DFT results

formula & symmetry & case & theory & remark & result & measured \\
\hline
rhombohedral Sn$_{3}$Ge$_{12}$Si & #160 & -0.8% biaxial strain in the (0001) plane & DFT (PBEsol) & - & strain energy per atom 1.389 meV/atom; ⟨σ$_{∥}$⟩ (tension positive) -1.128 GPa & - \\
tetragonal CaHfN$_{2}$ (calcium hafnium nitride) & #141 & - & PET-MAD-S 1.6 (machine-learned potential) & - & heat of formation -1.74 eV per atom & - \\
tetragonal FePt$_{6}$Zn intermetallic & #123 & - & DFT (PBEsol) & - & volume 14.4 Å3/atom & - \\
rhombohedral Br$_6$CsMo & No. 166 & - & HSEsol & - & calculated bandgap energy 1.04 eV & - \\
hexagonal magnesium indium sulfide & #186 & -1% uniaxial strain along [1-100] & r2SCAN+D3(BJ) & - & calculated bandgap energy 0.95 eV & - \\
orthorhombic NaMg$_{3}$CdP$_{3}$ (sodium magnesium cadmium phosphide) & #25 & - & DFT (PBEsol) & - & mass density 2.796 g/cm³; mean nearest-neighbor separation 2.681 Å; lattice constant a 4.270 Å; b lattice parameter 4.306 Å; lattice parameter c 9.730 Å; avg. NN distance at the Na site (20 neighbors) 3.825 Å & - \\
ZrIr2Si3 & I4/mmm & - & DFT (PBEsol) & - & heat of formation -0.84 eV per atom & - \\
tetragonal PrNiSi (praseodymium nickel silicide) & #109 & - & DFT (r2SCAN) & - & mean density of states in a window of roughly ±0.2 eV centred on E$_{F}$ 0.782 states/eV per atom; spin polarization near E$_{F}$ 16.79 %; highest spin magnetic moment among all atomic sites 1.923 μ_B & - \\
tetragonal Sr$_{4}$Zn intermetallic & #139 & - & PET-OMAD-S (machine-learned potential) & - & volume 41.8 Å3/atom & - \\
tetragonal Ca$_{2}$BiI (calcium bismuth iodide) & #123 & - & DFT (LDA) & - & mean density of states in a window of roughly ±0.2 eV centred on E$_{F}$ 0.122 states/eV per atom & - \\
orthorhombic Zr$_{2}$PdSi$_{2}$ (zirconium palladium silicide) & #71 & - & TPSS & doubtful: it includes the strain energy of another functional's geometry & heat of formation -0.98 eV per atom & - \\
monoclinic CdAl$_{4}$SbAs$_{3}$Se & #6 & - & DFT (r2SCAN) & - & hole eff. mass (directional harmonic avg.) 0.308 m₀ & - \\
orthorhombic Mg$_{3}$MnO$_{4}$ (magnesium manganese oxide) & #47 & - & DFT (PBEsol) & - & K$_{0}$ 159 GPa & - \\
double perovskite strontium aluminum niobate & - & +2.4% uniaxial strain along [111] & hybrid DFT (HSE06) & - & volume 11.9 Å3/atom & - \\
chalcopyrite silver aluminium telluride & - & at 3 GPa & DFT (LDA) & - & volume 27.8 Å3/atom & AgAlTe2 (I-42d) at ambient pressure: volume 29.31 Å³/atom (diffraction) \\
tetragonal Mn$_{2}$Ag$_{3}$Al intermetallic & #99 & - & PET-OMat-S (machine-learned potential) & - & elastic tensor component C$_{44}$ 52.98 GPa; Poisson's ratio (Voigt–Reuss–Hill average) 0.325; speed of sound (longitudinal, polycrystalline) 4.184 km/s; transverse sound velocity v$_{t}$ of the polycrystalline aggregate 2.129 km/s; elastic-constant Debye temperature T$_{D}$ 281.2 K & - \\
tetragonal TaMnCo$_{2}$ intermetallic & #123 & spins up-up-down & DFT (r2SCAN) & - & calculated bandgap energy 0.00 eV & - \\
rhombohedral KZrTe$_{2}$ (potassium zirconium telluride) & #160 & - & PET-OMat-S (machine-learned potential) & - & heat of formation -0.98 eV per atom & - \\
Cr2GaN & R3m & no spin & WC & - & calculated bandgap energy 0.00 eV & - \\
trigonal Ir$_{3}$RhCo$_{6}$ intermetallic & #156 & - & MACE-MPA-0 (machine-learned potential) & - & G$_{H}$ 127.8 GPa; VRH-averaged elastic modulus E 330.0 GPa; elastic tensor component C$_{11}$ 493.8 GPa; elastic tensor component C$_{12}$ 195.7 GPa; elastic tensor component C$_{13}$ 143.1 GPa; elastic tensor component C$_{33}$ 428.3 GPa & - \\
SrPtGa2Si & I4mm & at 5 GPa & DFT (LDA) & - & mean density of states in a window of roughly ±0.2 eV centred on E$_{F}$ 0.384 states/eV per atom & - \\
C8H10ClNO & P-1 & - & r2SCAN+D3(BJ) & - & volume 9.1 Å3/atom & - \\
orthorhombic BaLaNO & #29 & - & DFT (PBEsol) & - & heat of formation -1.95 eV per atom & - \\
cubic Sc$_{4}$P$_{3}$Bi & #221 & - & hybrid DFT (HSE06) & - & heat of formation -1.33 eV per atom & - \\